Computed values

At the DFT (r2SCAN) level, a Sc dopant on a Zr site in W2Zr (No. 227) (dopant: Sc, 25%) shows an a-axis length of 7.628 Å, an average nearest-neighbor distance at the 16-coordinate dopant site of 3.197 Å and a change in cell volume per atom of -0.295 %. At the SevenNet-l3i5 (machine-learned potential) level, Eu4ClF7 (No. 215) shows a formation energy from the elements of -3.6 eV atom⁻¹. According to hybrid DFT (HSE06), CaMnAsBi (I-4m2) (under +3% of biaxial strain in the (001) plane (on the ordered crystal's own axes)) has a largest on-site spin moment of 4.263 μB. Experimentally, CrBr3 (R-3) has a = 6.308 Å (BiI3 type) and a density of 4.68 g/cm³ (hexagonal, 298 K). According to rev-vdW-DF2, rhombohedral CrBr3 has an a-axis length of 6.322 Å, a lattice parameter c of 18.22 Å, a density of 4.609 g/cc, an average distance from each atom to its closest neighbor of 2.503 Å and a mean interlayer d-spacing of 6.073 Å. At the DFT-PBEsol level, SnIn3Au2 (11-20) (No. 160) (4.6 Å thick layer) shows a surface energy per unit area of 0.7 J/m^2. According to DFT (r2SCAN), CaCdMgO3 (No. 12) has a formation energy from the elements of -2.4 eV atom⁻¹. At the DFT (r2SCAN) level, the (100) surface of Y2O2Te (I4/mmm) (3.9 Å film) shows an electron affinity (EA) of 3.1 eV. At the DFT (r2SCAN) level, NiPdGeSi (100) (No. 31) (10.3 Å thick layer) shows a surface energy per unit area of 1.5 J/m^2. According to DFT (r2SCAN), an isolated sheet of NbS2 has an electron work function of 5.5 eV. According to DFT-PBEsol, ordered Zr0.5Ti0.5N (No. 166) has an a-axis length of 3.108 Å and a lattice parameter c of 15.16 Å. At the r2SCAN+rVV10 level, ordered Al0.25In0.5Ga0.25P0.75As0.25 (No. 1) (remark: doubtful: it includes the strain energy of another functional's geometry) shows a ΔE_mix vs. Cm In3GaP3As and Cm Al3GaP3As of 7.597 meV per atom. At the DFT-PBEsol level, the (100) surface of YSc4N5 (C2/m) (18.6 Å film) shows a surface energy per unit area of 3.1 J/m^2. At the PET-OMat-S (machine-learned potential) level, NiZnGa4 (C2/m) shows a formation energy from the elements of -0.2 eV atom⁻¹. At the PBE+D3(BJ) level, PdTaNbS6 (Cm) shows a mean interlayer d-spacing of 5.684 Å. As measured, ZrO2 (tetragonal, P42/nmc) has a mean surface energy of 0.9 J/m² (nanostructure, surface enthalpy, nanocrystalline samples, area from XRD crystallite size, oxide melt solution calorimetry). According to SevenNet-l3i5 (machine-learned potential), ZrO2 (100) (No. 137) (9.1 Å thick layer) has a surface energy per unit area of 1.3 J/m^2. At the DFT-PBEsol level, an isolated sheet of SnO shows an a-axis length of 3.792 Å and a vertical distance between the top and bottom atoms of 2.348 Å. At the DFT-PBEsol level, a C dopant on a N site in epsilon-TaN (No. 189) (1 out of 18) shows an average DOS within approximately ±0.4 eV of the Fermi level of 0.090 states/eV per atom. According to DFT (r2SCAN), a Fe dopant on a Ga site (site 2 of 2) in ordered Ga0.75Al0.25As (No. 111) (biaxial ε∥ = -1.2% on (001), doping level 1/12) has an a-axis length of 5.612 Å, a lattice parameter c of 5.721 Å, an average nearest-neighbor distance at the 4-coordinate dopant site of 2.425 Å and a change in cell volume per atom of 0.010 %. According to SevenNet-l3i5 (machine-learned potential), the (11-20) surface of MgCdZn2O4 (P3m1) (6.5 Å film) has a surface energy per unit area of 0.8 J/m^2. According to DFT-PBEsol, Ti4CN (F222) has a density of 4.747 g/cc, an average distance from each atom to its closest neighbor of 2.056 Å, an average distance between N and its 6 nearest neighbours of 2.070 Å and an average distance between C and its 6 nearest neighbours of 2.079 Å. Measurements on FeSrO3 (Pm-3m) find a band gap of 0.0 eV (film, ellipsometry). At the DFT (r2SCAN) level, cubic perovskite FeSrO3 shows a theoretical bandgap energy of 0.0 eV. According to DFT-PBE, Cd2AuAgSb2 (No. 160) has a cell volume per atom of 25 Å³/atom. At the HSE06@PBE level, LiCsTeO4 (100) (No. 82) (12.1 Å thick layer) shows an electron affinity (EA) of 3.5 eV. According to SCAN, ordered CuI0.25Cl0.75 (No. 215) has an electron band mass of 0.25 m0. At the PET-OMat-S (machine-learned potential) level, Nb3CoS6 (No. 182) shows a cell volume per atom of 17 Å³/atom. According to DFT-PBEsol, a neutral Pt-on-Fe antisite defect in NiPt2Fe (No. 123) (calculated in a cell of 32 atoms) has an average displacement of first-nearest-neighbor atoms away from the defect site of 0.043 Å and a displacement d_max of the most displaced host atom of 0.060 Å. At the DFT (r2SCAN) level, Zr substituting for Sn (next to 5 S and 1 Se) in a sheet of Sn2S3Se (1 in 12) shows a theoretical widest band gap in the vicinity of the Fermi level of 1.002 eV and a theoretical gap between the highest occupied and lowest unoccupied levels of 1.002 eV. According to r2SCAN+D3(BJ), CuAu-type BiLi (110) (14.2 Å thick layer) (remark: doubtful: it includes the strain energy of another functional's geometry) has a surface energy per unit area of 0.6 J/m^2. According to PET-OMat-S (machine-learned potential), chalcopyrite InCuSe2 (110) (No. 122) (8.3 Å thick layer) has a surface energy per unit area of 0.3 J/m^2. At the DFT-PBEsol level, ordered CdSe0.4Te0.6 (100) (No. 119) (4.5 Å thick layer) shows an average distance from each atom to its closest neighbor of 2.641 Å, a film thickness t from the outermost nuclear positions of 2.872 Å and a separation of the closest pair of atoms of 2.555 Å. Experimentally, undoped AgCl (Fm-3m) has a band gap of 3.2 eV (298 K). At the DFT-PBEsol level, a Mn dopant on an Ag site in NaCl-type AgCl (1 out of 16) (remark: doubtful: the moment doesn't fit the electron count, so bands are partly filled on this k-mesh) shows a theoretical widest band gap in the vicinity of the Fermi level of 0.702 eV and a theoretical gap between the highest occupied and lowest unoccupied levels of 0.000 eV. According to DFT-PBE, the (11-20) surface of WAlN2 (P3m1) (9.0 Å film) has a surface energy per unit area of 1.2 J/m^2.